Calculated properties

According to r2SCAN, K₂NpF₈ (I4/mmm, no. 139) (remark: the magnetic order is undecided) has a largest atomic moment of 0.94 μB, a magnetisation of 0.05 T and a lead of parallel spins over the best other order of 0.0 meV per magnetic atom. According to PBE, Lu2NiMnO6 (P21/c) has a largest atomic moment of 2.40 μB, a magnetisation of 0.00 T and a lead of parallel spins over the best other order of -19 meV per magnetic atom. As measured, it has a saturation moment per atom of 0.52 μB (2.5 K, magnetometry). At the PBE level, Ca₃GdMg₄ (Im-3m, no. 229) shows a largest atomic moment of 7.39 μB, a magnetisation of 0.39 T, a size of the spin polarisation at Fermi level of 52 % and a lead of parallel spins over the best other order of 88 meV per magnetic atom. At the r2SCAN+U level, FeTiO₃ (iron(II) titanate) (P1, no. 1) shows a largest atomic moment of 3.43 μB and a lead of parallel spins over the best other order of -21 meV per magnetic atom. Experimentally, FeTiO3 (R-3) has an ordered moment of 4 μB (for Fe, approximate, neutron diffraction). At the r2SCAN+rVV10 level, defect chalcopyrite manganese gallium selenide shows a largest atomic moment of 4.28 μB. In the lab, MnGa2Se4 (I-4) shows an ordered moment of 4.8 μB (for Mn, neutron powder diffraction at 4.2 and 3 K). According to r2SCAN, La₂MnNbO₆ (P2₁/c, no. 14) has a largest atomic moment of 4.09 μB, a magnetisation of 0.35 T and a lead of parallel spins over the best other order of 10.8 meV per magnetic atom. At the r2SCAN level, NiAg₇OF (P-3m1, no. 164) shows a largest atomic moment of 1.49 μB, a magnetisation of 0.00 T, a size of the spin polarisation at Fermi level of 0.0 % and a lead of parallel spins over the best other order of -38 meV per magnetic atom. At the r2SCAN+U level, CoPO4 (Cc) shows a largest atomic moment of 2.90 μB, a magnetisation of 0.00 T and a lead of parallel spins over the best other order of -14 meV per magnetic atom. Experiment gives CoPO4 (Pnma) an ordered moment of 3.1 μB (for Co, neutron powder diffraction). According to r2SCAN+U, NaMnF₃ (sodium manganese trifluoride) (Fdd2, no. 43) has a largest atomic moment of 4.25 μB, a magnetisation of 0.82 T and a lead of parallel spins over the best other order of 2 meV per magnetic atom. According to r2SCAN+U, Ni₆MoO₈ (Fm-3m, no. 225) has a largest atomic moment of 1.67 μB, a magnetisation of 0.16 T and a lead of parallel spins over the best other order of -86 meV per magnetic atom. At the PBE level, Ba₂CaBiO₆ (R-3, no. 148) shows a largest atomic moment of 0.16 μB, a magnetisation of 0.07 T, a size of the spin polarisation at Fermi level of 92 % and a lead of parallel spins over the best other order of 5 meV per magnetic atom. According to r2SCAN+rVV10, EuH2 (Pnma) has a largest atomic moment of 6.58 μB, a magnetisation of 2.08 T and a lead of parallel spins over the best other order of 16 meV per magnetic atom.